| Crystal | Space group | System | Theory | Remark | Result | experiment |
|---|---|---|---|---|---|---|
| SnNi₄ | R3̄m | in the unit cell of Cu₄Sn | PBEsol+DMFT | - | long-time d-shell moment in the paramagnet (maximum over sites) 0.670 μ_B; maximum short-time (τ = 0) d-shell moment 1.058 μ_B; quasiparticle mass enhancement 3.537 | - |
| SiSe₂ | P3̄m1 | +0.75% (0001) biaxial strain | LDA | doubtful: the gap is so narrow that the bands may be inverted | direction-averaged hole mass mh (harmonic mean) 0.351 mₑ | - |
| rutile VO₂ | - | +3% uniaxial deformation along [110], cell otherwise fixed | BEEF-vdW | - | net spin moment 0.33 μB/atom | - |
| AlPtV | P6₃/mmc | - | r2SCAN | - | volumetric mass density 10.16 g/cm^3; mean nearest-neighbour (NN) spacing 2.582 angstrom; unit-cell edge length a 4.354 angstrom; c 5.438 angstrom; V-site bond length averaged over the 14 nearest neighbours 2.838 angstrom | - |
| NiSi2P3 | Cm | Cm order | HSE06 | - | computed bandgap energy 0.00 eV | - |
| HfIr3 | Pm-3m | - | r2SCAN | - | incompressibility 300 GPa | bulk modulus 279 GPa (powder, high-pressure X-ray diffraction) |
| BaSi2 | P4332 | - | PBEsol | without LO-TO splitting | highest-frequency Γ mode without LO–TO splitting 368 cm-1 | BaSi2 (orthorhombic, Pnma): highest zone-centre phonon 486 cm⁻¹ (film, Raman microscopy) |
| SbSeBr | P6₃mc | in the unit cell of SbSeCl | rev-vdW-DF2 | - | incompressibility 39 GPa | - |